Task: estimate the PBEsol result for VSnO4 (100) [Cmmm] (9.7 Å film).
Answer: net magnetic moment 0.17 μB/atom

Q: What does vdW-DF-cx give for a (001) film of FeCo3 (about 8 Å thick ({111} on the underlying cubic axes))?
A: The net magnetic moment is 1.86 μB/atom.

Task: estimate the PBEsol result for Mg4CoNi [C222].
Answer: net magnetic moment 0.13 μB/atom

Q: What does PBEsol give for Sr3CdIrO6 [R-3c]?
A: The net magnetic moment is 0.09 μB/atom.

Q: What does PBE give for Heusler Co2FeSi (110) (7.9 Å film)?
A: The net magnetic moment is 1.26 μB/atom.

Task: estimate the PBE+D3(BJ) result for a 2D sheet of Li2ReCl6 [R-3] (2 layers).
Answer: net magnetic moment 0.33 μB/atom

Q: What does PBE give for a 2D sheet of chromium silicon telluride (CrSiTe3) [R-3] (2 layers)?
A: The net magnetic moment is 0.60 μB/atom.

Q: What does PBE give for Heusler VMn2Al [Fm-3m] (remark: doubtful)?
A: The net magnetic moment is 0.50 μB/atom.
Experimentally, it has a net moment of 0.485 μB/atom (at 5 K, by magnetisation measurements).

Q: What does WC give for a thin film exposing the (001) face of MoNi (about 11 Å thick ({001} on the underlying tetragonal axes), with W for the outermost Mo)?
A: The net magnetic moment is 0.00 μB/atom.

Task: estimate the PBEsol result for CoAuInBi (010) [Pmn21] (14.2 Å film).
Answer: net magnetic moment 0.08 μB/atom

Task: estimate the PBEsol result for the (010) surface of Fe5CoNi2 [Cmm2] (7.7 Å film).
Answer: net magnetic moment 2.00 μB/atom

Q: What does PBE give for the (010) surface of NbMnB2 [Amm2] (4.8 Å film)?
A: The net magnetic moment is 0.58 μB/atom.

Task: estimate the PBEsol result for MnCoNi6 [P4/mmm].
Answer: net magnetic moment 1.09 μB/atom

Q: What does PBEsol give for the (001) facet of cobalt aluminide (CoAl) [C2/m] (15.5 Å film) (remark: doubtful)?
A: The net magnetic moment is 0.19 μB/atom.

Q: What does PBE+D3(BJ) give for NiClI [R3m]?
A: The net magnetic moment is 0.67 μB/atom.

Q: What does HSEsol give for NaCrSe2 (11-20) [R-3m] (7.6 Å film)?
A: The net magnetic moment is 0.75 μB/atom.

Task: estimate the r2SCAN result for FePtNi2 [Pmmm].
Answer: net magnetic moment 1.23 μB/atom

Q: What does PBEsol give for Fe2CoNi (110) [P4/mmm] (4.1 Å film)?
A: The net magnetic moment is 2.06 μB/atom.

Task: estimate the PBEsol result for MnCo3 [P4/mmm].
Answer: net magnetic moment 2.03 μB/atom
In the lab, Co0.75Mn0.25 (alloy, Fm-3m) shows a saturation moment per atom of 0.5 μB (magnetisation).

Task: estimate the PBE result for MnCdPI (11-20) [P3m1] (7.8 Å film) (remark: doubtful: the cells may differ in a second way, such as a distortion that only some of them made, so their differences needn't come from the stated change).
Answer: net magnetic moment 0.74 μB/atom

Task: estimate the PBE result for a thin film exposing the (0001) face of cobalt (Co) (about 14 Å thick, with Ag for the outermost Co).
Answer: net magnetic moment 1.12 μB/atom

Task: estimate the LDA result for a sheet of NiBr2 [R-3m] (3 layers).
Answer: net magnetic moment 0.67 μB/atom

Task: estimate the SCAN result for Ti2AlGaO6 [R3].
Answer: net magnetic moment 0.20 μB/atom

Q: What does r2SCAN0 give for NiHfO3 [R-3]?
A: The net magnetic moment is 0.40 μB/atom.

Q: What does r2SCAN give for CoPdNi (11-20) [P3m1] (6.6 Å film)?
A: The net magnetic moment is 1.05 μB/atom.

Task: estimate the PBE result for MoCrO4 (100) [Cmmm] (9.7 Å film) (remark: not the ground state).
Answer: net magnetic moment 0.45 μB/atom

Task: estimate the LDA result for Fe2PtNi9 [Cmmm].
Answer: net magnetic moment 0.93 μB/atom

Q: What does LAK give for MnNiTiO4 [Imma] (remark: not the ground state)?
A: The net magnetic moment is 1.00 μB/atom.

Task: estimate the LDA result for a thin film exposing the (110) face of CoFe (about 12 Å thick, with Ti for the outermost Fe).
Answer: net magnetic moment 1.36 μB/atom

Q: What does r2SCAN give for CoPd2Ni3 (010) [Amm2] (3.7 Å film)?
A: The net magnetic moment is 0.90 μB/atom.

Q: What does PBEsol give for Ti5NiBPb2 [Amm2]?
A: The net magnetic moment is 0.18 μB/atom.

Task: estimate the PBE result for Ir2Co [Immm] (remark: doubtful).
Answer: net magnetic moment 0.23 μB/atom